Crystal & Symmetry & Functional & Cell volume per atom [A^3/atom] & measured \\
\hline
KNa2NiGe3 & Cmcm & r²SCAN+rVV10 & 23.8 & - \\
K$_2$Al$_2$Sb$_2$O$_7$ & P-3m1 & DFT (r2SCAN) & 17.1 & volume 17.00 Å³/atom (293 K, diffraction) \\